Computed values

AlB2-type NbB2 [P6/mmm] was studied in r2SCANh, where its formation energy per atom equals -0.78 eV per atom. As measured, it has a formation enthalpy of -60 kcal/mol (298 K). Within BLYP, melonite (NiTe2) is found to have a spin magnetic moment μ_S on the nickel atom of 0.00 μ_B. Within optB88-vdW, hexagonal GdAgGe [P-62m] is found to have a longitudinal sound velocity of 4.03 km s⁻¹, a transverse speed of sound of 2.29 km s⁻¹ and a T_D of 273 K. Within DFT-LDA, orthorhombic Tl2SeO4 [Pnma] (remark: it relaxed far from the starting structure) is found to have an elastic stiffness constant C33 of 53.8 GPa, an elastic stiffness constant C44 of 7.9 GPa and an elastic stiffness constant C66 of 9.0 GPa. tetragonal TlGaTe2 [I4/mcm] was studied in r2SCAN+D4, where its longitudinal sound velocity equals 2.60 km s⁻¹, its transverse speed of sound equals 1.50 km s⁻¹ and its T_D equals 156 K. When it is measured, the Debye temperature is 155 K (TlSe type). Ni3Si [Pm-3m] was studied in vdW-DF2, where its elastic stiffness constant C33 equals 242 GPa, its elastic stiffness constant C44 equals 93.7 GPa and its elastic stiffness constant C66 equals 93.7 GPa. orthorhombic IrGe [Pnma] was studied in HSE06, corrected for spin-orbit coupling, where its formation energy per atom equals -0.42 eV per atom. Experiment gives IrGe (Pnma) a formation enthalpy of -66.2 kJ/mol (by direct synthesis calorimetry). Within BLYP, orthorhombic GdScS3 [Pnma] is found to have a theoretical E_g of 1.09 eV. As measured, GdScS3 (Pnma) has a band gap of 2.1 eV (optical band gap). Within r2SCAN+D3, double perovskite Ba2CoWO6 is found to have a cell volume per atom of 13.2 Å^3/atom. In experiments on it, the volume is 13.30 Å³/atom (diffraction). cubic Ru2VSi [Fm-3m] was studied in revPBE, where its cell volume per atom equals 13.2 Å^3/atom. wolframite-type MgWO4 [P2/c] was studied in revPBE, where its ε(0) equals 15.4. Experiment gives it a static permittivity of 18 (298 K, eps22 component, 5-500 kHz). hübnerite (MnWO4) was studied in PBE0, where its theoretical E_g equals 4.29 eV. rhombohedral CuCrO2 [R-3m] was studied in rev-vdW-DF2 (remark: without LO-TO splitting), where its highest phonon wavenumber at q = 0 (without LO–TO splitting) equals 667 cm-1. When it is measured, the highest zone-centre phonon is 703 cm⁻¹ (3-layer polytype, powder, Raman). Within vdW-DF2, alpha-Li2IrO3 [C2/m] is found to have a unit cell dimension a of 5.451 angstrom, a length of lattice vector b of 8.660 angstrom, a unit-cell edge length c of 5.328 angstrom and a unit cell parameter beta of 111.50 deg. In experiments on it, a = 5.175, b = 8.936, c = 5.119 Å (single crystal, 295 K, single-crystal X-ray diffraction, on the paper's own axes). Within r2SCAN0, rhombohedral Bi2MnTe4 [R-3m] is found to have a spin magnetic moment μ_S on the manganese atom of 4.66 μ_B. Experiment gives Bi2MnTe4 (R-3m) an ordered moment of 4.04 μB (for Mn, 10 K, neutron powder diffraction). Within rVV10, cubic Ni3S4 [Fd-3m] is found to have a unit cell dimension a of 9.548 angstrom. When Ni3S4 (Fd-3m) is measured, a = 9.48 Å.